Computed values

MS-PBEl gives HfV2Al4 (I4/mmm, No. 139) (in the unit cell of HfV2Ga4) a theoretical E_gap of 0.00 eV.
HSE06 gives Ag3TiF7 (R3m, No. 160) (-1% [11-20] uniaxial strain) a theoretical E_gap of 3.38 eV.
SCAN0 predicts that NaLiSeO4 (I-4, No. 82) has a theoretical E_gap of 7.39 eV.
HSE06 predicts that InAl5P4As2 (P3m1, No. 156) (in the unit cell of InAl5P4Sb2) has a theoretical E_gap of 1.51 eV.
r²SCAN+rVV10 gives Hf3NbPd2 (P4mm, No. 99) a theoretical E_gap of 0.00 eV.
PBEsol gives KPdO6Br (P312, No. 149) a theoretical E_gap of 1.52 eV.
Experimentally, HgBi2S4 (C2/m) has a band gap of 1.41 eV (powder, diffuse reflectance). WC predicts that grumiplucite (HgBi2S4) (C2/m) has a theoretical E_gap of 1.26 eV.
M05 gives InAl2PAs2 (I-4m2, No. 119) a theoretical E_gap of 2.90 eV.
HSE06 predicts that RuRhCdSn (F-43m) has a theoretical E_gap of 0.00 eV.
evGW0@PBEsol predicts that CaTl2I4 (C2/m, No. 12) (-3.6% uniaxial deformation along [010], cell otherwise fixed) has a theoretical E_gap of 3.57 eV.
r²SCAN+D3(BJ) gives K2TiTeO6 (Fm-3m, No. 225) (in the unit cell of K2HfTeO6) a theoretical E_gap of 1.44 eV.
Experimentally, AlN (wurtzite, P63mc) has a band gap of 6.2 eV (298 K). DD-r²SCANH gives AlN (P4_2/mnm, No. 136) a theoretical E_gap of 6.15 eV.